Co$_{4}$GeSi$_{3}$ [R3, No. 146], -1% uniaxial strain along [11-20] | SevenNet-0 (machine-learned potential) | mean atomic volume 11.2 Å^3/atom
orthorhombic PdSi | PET-OMat-S (machine-learned potential) | mean atomic volume 15.1 Å^3/atom [measured: volume 14.51 Å³/atom (diffraction)]
Ni$_{10}$O$_{17}$Sr$_{3}$ [C2/m, No. 12] | PBE+U | mean atomic volume 11.5 Å^3/atom
marcasite-type RuSb$_{2}$, -1.2% biaxial strain in the (001) plane | PBE | mean atomic volume 21.4 Å^3/atom [measured: unstrained RuSb2 (Pnnm): volume 21.05 Å³/atom (diffraction)]
Ge2TeSe [R3m], -1% biaxial strain in the (0001) plane | CHGNet 0.3.0 (machine-learned potential) | mean atomic volume 25.6 Å^3/atom
Al$_{6}$CuPt$_{2}$ [P$\bar{3}$m1, No. 164], at 4 GPa | r2SCAN | mean atomic volume 16.2 Å^3/atom
Mn$_{2}$SeTe [P$\bar{6}$m2, No. 187], -0.8% biaxial strain in the (0001) plane | PBE | mean atomic volume 20.9 Å^3/atom
C15 Au$_{2}$Na, at 5 GPa | PBEsol | mean atomic volume 19.1 Å^3/atom [measured: Au2Na (Fd-3m) at ambient pressure: volume 20.16 Å³/atom (diffraction)]
AlGa$_{3}$O$_{6}$ [Cm, No. 8], +1.5% biaxial strain in the (001) plane | GFN1-xTB (tight binding) | mean atomic volume 11.3 Å^3/atom
1T-Se$_{2}$Ta, -1% biaxial strain in the (0001) plane | PBE+D3(BJ) | mean atomic volume 20.7 Å^3/atom [measured: unstrained Se2Ta (P63/mmc): volume 21.67 Å³/atom (diffraction)]
GeO$_{4}$Sn [Cmmm, No. 65] | PBE | mean atomic volume 11.3 Å^3/atom
SrGe2O5 [P-1] | PBEsol | mean atomic volume 12.0 Å^3/atom